Computed values

Al3 Au8 La3 [C2/m] was studied in r2SCAN meta-GGA, where its elastic constant C$_{44}$ equals 31.6 GPa, its elastic constant C$_{55}$ equals 24.4 GPa, its elastic constant C$_{66}$ equals 45.4 GPa, its elastic constant C$_{15}$ equals 1.7 GPa, its elastic constant C$_{25}$ equals -5.2 GPa and its elastic constant C$_{35}$ equals 0.8 GPa.

Co1 Ni1 [Pnma] was studied in r2SCAN meta-GGA, where its magnetization equals 1.43 T and its spin polarization P at the Fermi energy equals -60 %. In experiments on Co1 Ni1 (alloy, Fm-3m), the saturation moment per atom is 1.235 μB (magnetic induction).

As1 La1 Mn2 N2 [P2$_1$/m] was studied in r2SCAN meta-GGA, where its N(E$_F$) equals 0.19 per eV per atom.

Within r2SCAN meta-GGA, ScRhIr2B [P4/mmm] is found to have a mean atomic volume of 13.9 Å3/atom.

Within r2SCAN meta-GGA, Ta3Nb2W [P21/m] is found to have a Ta 5d projected DOS at the Fermi level (states/eV per Ta atom) of 1.01, a Nb 4d projected DOS at the Fermi level (states/eV per Nb atom) of 0.98 and a W 5d projected DOS at the Fermi level (states/eV per W atom) of 0.73.

Within r2SCAN meta-GGA, Fe1 Li1 Si1 V1 [F$\bar{4}$3m] is found to have an average Li Bader charge of 0.81 e, an average V Bader charge of 0.90 e, an average Fe Bader charge of -0.99 e and an average Si Bader charge of -0.71 e.

Within HSE06 hybrid DFT, Gd1 S3 Tl3 [P2$_1$/m] is found to have a calculated E$_g$^dir of 1.86 eV and a calculated E$_{gap}$ with SO coupling of 1.47 eV.

Within r2SCAN meta-GGA, KS2AtO8 [C2/m] is found to have a splitting of the top two valence bands of 0.50 eV.

barium hexafluoroiridate(IV) [R$\bar{3}$] was studied in r2SCAN meta-GGA, where its G equals 25.2 GPa, its Young's modulus E equals 63.3 GPa, its ν equals 0.26, its mass density equals 6.43 g/cm3, its bulk modulus equals 42.9 GPa and its universal elastic anisotropy (A$_U$) equals 0.41.

Within r2SCAN+U+rVV10, Br6 Li1 Mn2 Tl1 [C2/c] is found to have a Curie-Weiss temperature θ$_{CW}$ of -53 K.

Na1 Nb1 Rb2 Se4 [Fddd] was studied in HSE06 hybrid DFT, where its calculated E$_g$^dir equals 2.76 eV and its calculated E$_{gap}$ with SO coupling equals 2.75 eV.

Ba2 Bi1 Sb2 [P4/mbm] was studied in r2SCAN+rVV10, where its mean atomic volume equals 36.4 Å3/atom. Experimentally, Ba2 Bi1 Sb2 (Immm) has a volume of 36.55 Å³/atom (293 K, diffraction).